| Formula | Symmetry | System | Functional | Result | measured |
|---|---|---|---|---|---|
| HfTi<sub>2</sub>Ni<sub>4</sub>Sb<sub>4</sub> | Ama2 | on the lattice of HfTi2Pt4Sb4 | MS2 | calculated E<sub>g</sub>^dir 0.554 eV | - |
| MgZn<sub>4</sub>Se<sub>2</sub>Te<sub>3</sub> | R3m | +2% uniaxial strain along [11-20] | SG4 | calculated E<sub>g</sub>^dir 0.539 eV | - |
| C<sub>2</sub>N<sub>2</sub>Se | Pbca | on the lattice of C2N2S | r2SCAN | calculated E<sub>g</sub>^dir 3.622 eV | - |
| Bi4STe5 | Cm | +0.75% shear strain between [010] and [001] | HSE06+D3(BJ) | calculated E<sub>g</sub>^dir 0.888 eV | - |
| BaGeAs<sub>2</sub>O<sub>8</sub> | C2/m | -0.8% biaxial strain in the (001) plane | HSE06 | calculated E<sub>g</sub>^dir 5.102 eV; median energy of optical excitations 12.33 eV | - |
| Mg3Cd3Se4Te2 | P3m1 | - | HSE06 | calculated E<sub>g</sub>^dir 1.418 eV; reciprocal of the direction-averaged inverse hole effective mass 0.370 m0 | - |
| kesterite Cu<sub>2</sub>ZnGeTe<sub>4</sub> | - | - | HSE06 | calculated E<sub>g</sub>^dir 0.729 eV | - |
| Y<sub>2</sub>Ga<sub>4</sub>ScAlN<sub>8</sub> | Amm2 | -1% uniaxial strain along [001] | HSE06 | calculated E<sub>g</sub>^dir 3.072 eV; median energy of optical excitations 7.654 eV | - |
| C5RuSe5 | C2/c | - | BEEF-vdW | calculated E<sub>g</sub>^dir 1.226 eV | - |
| C<sub>7</sub>H<sub>8</sub>N<sub>2</sub>O<sub>2</sub> | Cc | - | r2SCAN+D3(BJ) | calculated E<sub>g</sub>^dir 2.064 eV | optical gap 2.49 eV (powder, diffuse reflectance) |
| TlAlPo<sub>2</sub> | I4/mcm | +4.5% biaxial strain in the (001) plane, other dimensions held | HSEsol | calculated E<sub>g</sub>^dir 0.602 eV; median energy of optical excitations 3.412 eV | - |
| ScB<sub>6</sub>As<sub>7</sub> | R3 | on the lattice of AlB6As7 | evGW@r2SCAN | calculated E<sub>g</sub>^dir 2.446 eV | - |